Computed values

(010)-oriented Al5InP3As3 surface (space group Cm), 6.0 Å thick film / DFT-LDA / electron affinity χ 5.2 eV
(11-20)-oriented In3Ga2AsSb4 surface (space group R3m), 6.8 Å thick film / DFT (PBE) / ionization potential (IP) 4.7 eV
HfZrTi2N4 (space group R-3m) / DFT (PBE) / N(E) within ~0.2 eV of E_F 0.386 states/eV per atom
ordered Zn0.25Cd0.75O (space group P-43m), aluminum-for-zinc substitution (Al_Zn), on 1 of 4 sublattice sites / PBE+D3(BJ) (remark: doubtful) / ΔE_sub -3.8 eV
ordered AlSb0.25As0.75 (space group P-43m) / DFT (PBEsol) / volumetric mass density 3.860 g/cm³ / average distance from each atom to its closest neighbor 2.499 Å / a-axis length 5.804 Å / average nearest-neighbor distance around Sb (CN = 4) 2.606 Å / average nearest-neighbor distance around As (CN = 4) 2.484 Å
AgCl, (001)-oriented film, ca. 11 Å thick, outermost silver exchanged for sodium / hybrid DFT (HSE06) / calculated band gap 3.3 eV
(110)-oriented MnCo3 surface (space group Pmmm), 8.1 Å thick film / DFT (PBE) / net spin moment 2.0 μ_B/atom
W2Mo2Se7Te (space group Pm) / PBE+D3(BJ) / calculated band gap 0.8 eV
Li2TaNbO6 (space group R3) / DFT (r2SCAN) / Θ_D (elastic) 545.6 K
SnGeSe4, neutral Ge vacancy in a sheet, 36-atom cell, from the pure elements / RPBE (remark: doubtful: it includes the strain energy of another functional's geometry) / defect formation enthalpy ΔH_f 1.5 eV
Si2CGe (space group P3m1), neutral Li interstitial, 32-atom cell, from the pure elements / PBE+D3(BJ) (remark: doubtful: it includes the strain energy of another functional's geometry) / defect formation enthalpy ΔH_f 0.8 eV
natrotantite (Na2Ta4O11) / mBJ / calculated width of the largest electronic gap close to E_F 4.858 eV / calculated E_gap (HOMO-LUMO) 4.858 eV [observed: band gap = 4.3 eV (powder)]